Computed values

CoNiAlSi2 in P2/c, periodic 2/2 multilayer by SevenNet-l3i5 (machine-learned potential) -> bulk elastic modulus 136 GPa
Li2MnCl4 in Cmmm by r2SCAN -> bulk elastic modulus 26 GPa
CoAgCu4 in C2/m, periodic 2/2 multilayer by MACE-MPA-0 (machine-learned potential) -> bulk elastic modulus 122 GPa
In2Se2TeS in Cm, periodic 1/1 multilayer by PET-MAD-S 1.6 (machine-learned potential) -> bulk elastic modulus 23 GPa
Rh2AlIn in P-3m1, periodic 3/3 multilayer by MACE-MPA-0 (machine-learned potential) -> bulk elastic modulus 164 GPa
Mg2CrMoN4 in P-6m2, periodic 1/1 multilayer by PET-OMat-S (machine-learned potential) -> bulk elastic modulus 230 GPa
Sc3C in R-3m by PET-OMat-S (machine-learned potential) -> bulk elastic modulus 65 GPa
Ta4MoWFe2 in P4/mmm, 1 + 1 superlattice by EAM (force field) -> bulk elastic modulus 185 GPa
Nb2Co3Ru in R-3m by PET-OMat-S (machine-learned potential) -> bulk elastic modulus 223 GPa
Mn2FeIr2CoAlGa in P-4m2, periodic 2/2 multilayer by PET-OMat-S (machine-learned potential) -> bulk elastic modulus 189 GPa
Ta4VW in Pmmm, periodic 1/1 multilayer by PBEsol -> bulk elastic modulus 220 GPa
NaRhSe2 in R-3m by PET-OMat-S (machine-learned potential) -> bulk elastic modulus 53 GPa
hcp Au by r2SCAN -> bulk elastic modulus 151 GPa [measured: Au (fcc, Fm-3m): bulk modulus 167 GPa (commercial purity)]
Ba4GeP in P4/mmm by PBEsol -> bulk elastic modulus 27 GPa
Ca4AgAuO6 in C2/m, periodic 1/1 multilayer by SevenNet-l3i5 (machine-learned potential) -> bulk elastic modulus 80 GPa
Ca2LuGeN in P4/mmm by PBEsol -> bulk elastic modulus 78 GPa
Mg2Rh2Ga3 in C2/m by PET-OMat-S (machine-learned potential) -> bulk elastic modulus 83 GPa
BaCaCu2AsSb in Pmm2, periodic 2/2 multilayer by PET-OMat-S (machine-learned potential) -> bulk elastic modulus 51 GPa
Zr2PdAuGa2 in P-6m2, periodic 1/1 multilayer by PBEsol -> bulk elastic modulus 142 GPa
Fe3AlSi2 in P4/mmm by PET-OMat-S (machine-learned potential) -> bulk elastic modulus 211 GPa
Ca2CdZnS4 in Pmm2 by PET-MAD-S 1.6+D3(BJ) (machine-learned potential) -> bulk elastic modulus 54 GPa
Yb2PdPtSb2 in Pmn21, 2 + 2 superlattice by PBEsol -> bulk elastic modulus 91 GPa
SrPd2GaSi in P4/nmm by SevenNet-0 (machine-learned potential) -> bulk elastic modulus 85 GPa
Sc4Te2SeS in R3m, periodic 1/1 multilayer by PET-OMAD-S (machine-learned potential) -> bulk elastic modulus 80 GPa
B1 ZnO by PBEsol -> bulk elastic modulus 189 GPa [measured: bulk modulus 202.5 GPa (powder, 300 K, high-pressure X-ray diffraction)]
Ta2Te2Se3S3 in C2, 2 + 2 superlattice by PET-MAD-S 1.6 (machine-learned potential) -> bulk elastic modulus 31 GPa
NaLiTa2O6 in R3, 1 + 1 superlattice by PBEsol -> bulk elastic modulus 119 GPa
WZ GaAs by MACE-MPA-0+D3(BJ) (machine-learned potential) -> bulk elastic modulus 76 GPa [measured: GaAs (phase not stated): bulk modulus 75.5 GPa (298 K, cubic, from single-crystal elastic constants)]
YLuTa2N4 in P-3m1, periodic 1/1 multilayer by MACE-MPA-0 (machine-learned potential) -> bulk elastic modulus 292 GPa
Pd2AlGa in P4/mmm, 1 + 1 superlattice by rev-vdW-DF2 -> bulk elastic modulus 143 GPa
TaWAs2 in P2_1/c, periodic 2/2 multilayer by PET-OMat-S (machine-learned potential) -> bulk elastic modulus 166 GPa
Rh2SnSiS2 in P-1, periodic 4/4 multilayer by MACE-MPA-0 (machine-learned potential) -> bulk elastic modulus 118 GPa